r²SCAN run on Ge5Si2C in P3m1, ε_[11-20] = +0.75%, uniaxial (remark: without LO-TO splitting) finished: highest zone-center phonon frequency = 743 cm⁻¹
r²SCAN run on TiNb2Mo3 in Cmm2, (100) in-plane biaxial strain of +2.4% (remark: without LO-TO splitting) finished: highest zone-center phonon frequency = 231 cm⁻¹
PET-OMat-S (machine-learned potential) run on Ba2N2I in C2/c (remark: without LO-TO splitting) finished: highest zone-center phonon frequency = 1272 cm⁻¹
HSE06 run on MnFe3 in P6_3/mmc (remark: without LO-TO splitting) finished: highest zone-center phonon frequency = 276 cm⁻¹
PBE0+SOC run on Ag2Ga2SeSTe2 in C2, +1% biaxial strain in the (001) plane (remark: without LO-TO splitting) finished: highest zone-center phonon frequency = 320 cm⁻¹
PET-OMat-S (machine-learned potential) run on rock-salt InAs, (001) in-plane biaxial strain of +1% (remark: without LO-TO splitting) finished: highest zone-center phonon frequency = 107 cm⁻¹ [observed: unstrained InAs (F-43m): highest zone-centre phonon 214.8 cm⁻¹]
rVV10 run on PdSe2Br6 in P-1, under 2 GPa pressure (remark: without LO-TO splitting) finished: highest zone-center phonon frequency = 258 cm⁻¹
PET-OMAD-S (machine-learned potential) run on NbWRuC3 in Cm (remark: without LO-TO splitting) finished: highest zone-center phonon frequency = 663 cm⁻¹